Experimentally, Li2Ca (Fd-3m) has a = 8.856 Å (diffraction). DFT (r2SCAN) predicts that cubic Li₂Ca (Fd3̄m, #227) has a lattice constant a of 8.812 Å.
r2SCAN+rVV10 gives (B, F) co-doped rutile TiO₂ with 1 B replacing Ti and 1 F replacing O in 8 formula units (lowest arrangement found, stress-free, space group P1, the ideal rutile cell's axes a ≤ b) (remark: not checked against measurements) a lattice constant a of 4.574 Å, a unit cell parameter b of 4.662 Å, a c lattice parameter of 2.915 Å, a cell volume per formula unit of 31.08 Å³ and a maximum deviation of the cell angles from 90° of 0.5 degrees.
DFT-PBEsol gives Al₀.₈₃Sc₀.₁₇N, layered hexagonal, buckling suppressed by constraint, Gd dopant on 12.5% of cation sites (stress-free, one quasi-random Al34Sc8Gd6N48 cell) (remark: not checked against measurements) an a of 3.461 Å and a c-axis lattice constant of 4.365 Å.
r2SCAN+rVV10 predicts that the polar Pca2₁ phase of Hf₀.₅Zr₀.₅O₂ with 6.25 cat.% Mg and compensating vacancies on 3.12% of O sites ((001) film at 0% biaxial strain, one quasi-random Hf15Zr15Mg2O62 cell) (remark: not checked against measurements) has an a of 5.220 Å, a b-axis lattice parameter of 5.045 Å and a c-axis lattice constant of 5.078 Å.
r2SCAN+rVV10 predicts that perovskite SrTiO3 with 1 Hf for Ti in 4 formula units ((001) film at +1% biaxial strain, space group P1, pseudocubic axes a ≤ b) (remark: not checked against measurements; for one orientation of the dopants) has a lattice constant a of 3.985 Å, a unit cell parameter b of 3.985 Å, a c lattice parameter of 3.931 Å, a cell volume per formula unit of 62.43 Å³, an average cation–anion–cation bond angle between linked octahedra of 166.6 degrees and a maximum deviation of the cell angles from 90° of 0.1 degrees.
DFT (LDA) predicts that polar orthorhombic ZrO₂ (space group Pca2_1) with 6.25% of the cations replaced by Y and 6.25% by Ta ((001) film at -2% biaxial strain, one quasi-random Zr28Y2Ta2O64 cell) (remark: not checked against measurements) has an a of 5.112 Å, a b-axis lattice parameter of 4.923 Å and a c-axis lattice constant of 5.115 Å.
DFT-PBEsol predicts that Ca-Sn co-doped wurtzite GaN with 16.7% Ca and 16.7% Sn on the cation sites (stress-free, one quasi-random Ga32Ca8Sn8N48 cell) (remark: not checked against measurements) has an a of 3.332 Å and a c-axis lattice constant of 5.359 Å.
DFT (LDA) predicts that a rutile TiO₂ supercell (16 formula units) containing 1 oxygen vacancy and 2 Nd substituting for Ti (lowest arrangement found, stress-free, space group P1, the ideal rutile cell's axes a ≤ b) (remark: not checked against measurements; the rutile cell is partly reconstructed; the rutile cell can't hold a distortion that may lower it) has a lattice constant a of 4.573 Å, a unit cell parameter b of 4.657 Å, a c lattice parameter of 3.052 Å, a cell volume per formula unit of 32.45 Å³ and a maximum deviation of the cell angles from 90° of 3.3 degrees.
DFT (r2SCAN) gives AlN (wurtzite), Sc content 50% of cation sites ((0001) film at -1% biaxial strain, one quasi-random Al24Sc24N48 cell) (remark: not checked against measurements) an a of 3.343 Å and a c-axis lattice constant of 4.979 Å.
hybrid DFT (HSE06) gives the polar Pca2₁ phase of HfO₂ with 3.12 cat.% Ba and compensating vacancies on 1.56% of O sites (stress-free, one quasi-random Hf31BaO63 cell) (remark: not checked against measurements) an a of 5.267 Å, a b-axis lattice parameter of 5.039 Å and a c-axis lattice constant of 5.090 Å.
DFT (LDA) predicts that Be-Ti co-doped wurtzite AlN with 8.33% Be and 8.33% Ti on the cation sites (stress-free, one quasi-random Al40Be4Ti4N48 cell) (remark: not checked against measurements) has an a of 3.090 Å and a c-axis lattice constant of 4.892 Å.
DFT-PBEsol gives Mg-Ti co-doped wurtzite Al₀.₆₇Sc₀.₃₃N with 4.17% Mg and 4.17% Ti on the cation sites (stress-free, one quasi-random Al28Sc16Ti2Mg2N48 cell) (remark: not checked against measurements) an a of 3.294 Å and a c-axis lattice constant of 4.953 Å.